Calculated properties

Compound; Space group; Case; Theory; Remark; Result; expt.
Al4AsS3; #139; uniaxial [001] strain of +2.4%; DFT-HSE06; -; calculated band gap 0.00 eV; -
T′-La2CuO4; I4/mmm; +2% biaxial strain in the (001) plane; PET-OMAD-S (machine-learned potential); -; "energy relative to the unstrained cell 10.47 meV/atom; mean in-plane stress, positive in tension 5.696 GPa"; -
CoPtSi4; #123; P = 6 GPa; BLYP; -; density of states within about 0.2 eV of the Fermi level 0.231 states/eV per atom; -
MgTe2Zn; #156; -; Hartree-Fock; -; calculated smallest direct gap 8.145 eV; -
Al4As3BSb2; #160; P = 0.5 GPa; DFT-PBEsol; -; volume 23.3 Å³ per atom; -
CaLaMgO6W; #8; -; SevenNet-0 (machine-learned potential); without LO-TO splitting; highest zone-center phonon 702 cm⁻¹; -
CaGeTe2; #123; -; DFT-HSE06; -; calculated band gap 1.07 eV; -
AuPtRuV; #47; -; DFT-r2SCAN; doubtful; "density of states within about 0.2 eV of the Fermi level 0.754 states/eV per atom; mean Fermi velocity 3.287 10⁵ m/s; spin polarisation near the Fermi level 72.85 %; largest spin moment on one atom 1.679 μB"; -
Br2ClY; #12; -; HSE06+D3; -; calculated band gap 5.28 eV; -
SnV6W; #200; -; r2SCAN+SOC; -; formation energy -0.05 eV per atom; -
SSc2; #139; -; optB86b-vdW; -; calculated band gap 0.00 eV; -
Al2B2MgO7; #155; -; HSE12s; -; calculated band gap 6.80 eV; -
delafossite CuGaO2; R-3m; +0.8% uniaxial strain along [0001]; HISS; -; calculated smallest direct gap 4.652 eV; CuGaO2 (Pna21): optical gap = 1.47 eV (at an unstated temperature, by diffuse reflectance, on a powder)
AlInSb2; #123; -; DFT-r2SCAN; doubtful: it relaxed to a cell whose proportions differ from the given one's by over 8%; "density of states within about 0.2 eV of the Fermi level 0.428 states/eV per atom; mean Fermi velocity 9.667 10⁵ m/s; Drude plasma energy (mean over directions) 7.581 eV; Drude plasma energy (in the basal plane) 8.226 eV; Drude plasma energy (along c) 6.091 eV; resistivity times mean free path, ρλ (mean over directions) 10.23 10⁻¹⁶ Ω m²"; -
Cd4Hg2S3Se2Te; #5; -; DFT-PBEsol; -; volume 27.5 Å³ per atom; -
Au2CaSrZn; #44; uniaxial [001] strain of +1%; DFT-PBEsol; without LO-TO splitting; highest zone-center phonon 163 cm⁻¹; -
As3B2GaInSb; #8; -; MACE-MPA-0 (machine-learned potential); without LO-TO splitting; highest zone-center phonon 386 cm⁻¹; -
GeNbRu; #187; -; PET-MAD-S 1.6 (machine-learned potential); without LO-TO splitting; highest zone-center phonon 243 cm⁻¹; -
CaO2Sr; #115; -; DFT-r2SCAN; -; volume 19.6 Å³ per atom; -
CsAgPbF6; P312; -; optB88-vdW; -; electron effective mass 1.03 electron masses; -
BeZnPb2Sb2As2; P1; -; DFT-PBEsol; -; calculated band gap 0.00 eV; -
Al6As2PSb3; #156; -; DFT-PBEsol; -; volume 25.6 Å³ per atom; -
Cl3Cu; #12; -; HISS; -; magnetic moment 0.00 μB per atom; -
PdGe; R-3m; -; DFT-HSE06; doubtful: it includes the strain energy of another functional's geometry; formation energy -0.33 eV per atom; -
BaCuSr2; #99; -; DFT-PBEsol; doubtful; mean Fermi velocity 2.757 10⁵ m/s; -
P2Se5; #43; -; TASK; -; electron effective mass 0.84 electron masses; -
CaTl2I4; C2/m; -3.6% uniaxial strain along [010]; DFT-PBEsol; doubtful; lattice constant c 9.370 Å; -
monoclinic Cu2GeS3; -; -; DFT (LDA); -; calculated band gap 0.24 eV; band gap = 1.59 eV (exciton photoluminescence)
Hf3N4Ta4Zr; #107; -; r2SCAN+SOC; -; "density of states within about 0.4 eV of the Fermi level 0.426 states/eV per atom; energy of mixing from ZrTaN and HfTaN in the P4/nmm structure 1.053 meV/atom"; -
NiPt2Ta; #119; -; PET-OMat-S (machine-learned potential); -; "shear modulus (Hill average) 90.64 GPa; Young's modulus (Hill average) 242.1 GPa; elastic constant C11 322.4 GPa; elastic constant C12 227.7 GPa; elastic constant C13 190.9 GPa; elastic constant C33 343.6 GPa"; -
As2CaSrZn; #36; (100) biaxial strain, ε = +1.6%; DFT-HSE06; -; "longest distance from As to its first shell of neighbours 3.222 Å; strain normal to the (100) plane -0.806 %"; -
Al2In2NP3; #25; uniaxial [010] strain of -3%; DFT-HSE06; -; lowest optical phonon at the zone centre (negative if imaginary) 67.39 cm⁻¹; -